First-principles data

HSE06@PBE run on 1T-HfS2 in P-3m1, No. 164, 2D sheet, 3 ML finished: calculated band gap = 2.00 eV; vs measured: bulk HfS2 (P-3m1): band gap 2.02 eV (300 K, transmittance and thermoreflectance)
HSE run on Bi2O2Se in I4/mmm finished: calculated band gap = 1.04 eV
HSE run on wurtzite CdS (10-10) in P63mc, No. 186, film thickness 10.7 Å finished: calculated band gap = 2.46 eV; vs measured: bulk CdS (P63mc): band gap 2.4 eV (bulk)
HSEsol run on Zn2Cd3S5 (010) in Cm, No. 8, film thickness 8.1 Å finished: calculated band gap = 2.82 eV
WC run on Ti2Zr (10-10) in P6/mmm, No. 191, film thickness 16.1 Å finished: calculated band gap = 0.00 eV
HSE run on GeSb2Se2Te2 in R3m, No. 160 finished: calculated band gap = 0.49 eV
rSCAN run on V2Ti3Si3 in P63/mcm, No. 193 finished: calculated band gap = 0.00 eV
GGA-PBEsol run on Al2FeCo3 in P-3m1 finished: calculated band gap = 0.00 eV
GGA-PBEsol run on SnGe (110) in F-43m, No. 216, 8.8 Å layer with hydrogen surface passivation finished: calculated band gap = 0.56 eV
HSE06@PBE run on Ge4Bi3SbTe10 in Pm, No. 6 (remark: doubtful: the k-points may have missed a band edge, or a crossing of bands) finished: calculated band gap = 0.83 eV
GGA-PBEsol run on In6AlGaP2Sb6 in Imm2 finished: calculated band gap = 0.00 eV
HSE06@PBE run on InAl2N3 in Cm finished: calculated band gap = 3.12 eV
GGA-PBE run on theta-Al2O3 (001) in C2/m, No. 12, film thickness 5.5 Å finished: calculated band gap = 2.97 eV; vs measured: bulk Al2O3 (θ, C2/m): band gap 7.4 eV
PW91 run on Ge3Si2C (100) in Imm2, No. 44, film thickness 3.6 Å finished: calculated band gap = 0.84 eV
HSE03 run on SnGeSiN4 (010) in P21/m, No. 11, film thickness 6.3 Å finished: calculated band gap = 1.51 eV
r²SCAN run on RuNiAl2 in P4/mmm finished: calculated band gap = 0.00 eV
r²SCAN run on Cr, slab cut parallel to the (111) plane, around 7 angstroms thick, outermost chromium swapped out for vanadium finished: calculated band gap = 0.00 eV
rSCAN run on 3C-GaP (110), film thickness 9.7 Å finished: calculated band gap = 1.28 eV; vs measured: bulk GaP (cubic, F-43m): band gap 2.26 eV (300 K)
r²SCAN run on AuPb2 in I4/mcm finished: calculated band gap = 0.00 eV; vs measured: band gap 0 eV (a metal, no gap)
HSE run on Al5P2As3 in I-4m2, No. 119 finished: calculated band gap = 2.10 eV
r²SCAN run on Sc2Ge2Se5 in P-3m1, No. 164, 2D sheet, 2 ML finished: calculated band gap = 1.06 eV
revPBE run on ZrP2 in Pnma finished: calculated band gap = 0.00 eV
PW91 run on anatase-type ZrO2 (001), film thickness 8.1 Å finished: calculated band gap = 3.26 eV; vs measured: bulk ZrO2 (phase not stated): band gap 5.8 eV
WC run on NbW (010) in Cmmm, No. 65, film thickness 18.2 Å finished: calculated band gap = 0.00 eV